| compound | symmetry | system | measured | theory | V/N [Å3/atom] |
|---|---|---|---|---|---|
| Zn2SnGeP4 | I-4 | - | - | r2SCAN+D3(BJ) | 20.9 |
| ZnSnPAs | R3m | - | - | HSE | 24.2 |
| boron nitride | Fmm2 | - | BN (F-43m): volume 5.91 Å³/atom (diffraction) | r2SCAN+rVV10 | 8.9 |
| PdPt2Sb2 | R-3m | uniaxially strained by +1% along [1-100] | - | r²SCAN | 20.0 |
| Cu2Te2Se | R-3m | - | - | r²SCAN | 22.2 |
| AgZn2InO4 | I-42m | - | - | BEEF-vdW | 14.7 |
| ordered Hg0.5Cd0.5Se | Pmc21 | - | - | AM05 | 29.2 |
| TiPtCu4 | F-43m | - | - | DFT-LDA | 12.1 |
| CaLaAuCu | P3m1 | - | - | r2SCAN+SOC | 26.5 |
| Ba2MgCd3Ge4 | C222 | - | - | r²SCAN | 24.9 |
| Cs2ZrCl4Br2 | C2/m | - | - | r²SCAN | 33.2 |
| TiTaGaC | P-3m1 | +1.5% biaxial strain in the (0001) plane | - | HSE | 14.1 |
| LaHgSbO | P4/nmm | - | - | GGA-PBEsol | 22.2 |
| Sr2AgO4 | I4/mmm | - | - | GGA-PBEsol | 14.2 |
| NaBiS2 | R-3m | - | - | r²SCAN | 30.5 |
| ordered Ge0.75Si0.25 | P3m1 | - | - | optB88-vdW | 23.2 |
| ordered MgS0.75Te0.25 | R3m | - | - | PET-OMAD-S (machine-learned potential) | 24.9 |
| NbMoNi4Si6 | Pm | - | - | DFT-LDA | 13.5 |
| Zn3CdSSe2Te | Pm | - | - | Stillinger-Weber (force field) | 24.7 |
| InGa2AlP4 | P-42m | -0.5% biaxial strain in the (001) plane | - | r²SCAN | 21.5 |
| HgAl4Sb4S | R3m | - | - | mBEEF | 28.8 |
| Li2RhO2F | P-3m1 | - | - | r²SCAN | 9.1 |
| YZnAs | P-6m2 | - | - | GGA-PBEsol | 19.3 |
| RuGaGe | F-43m | - | - | HISS | 16.3 |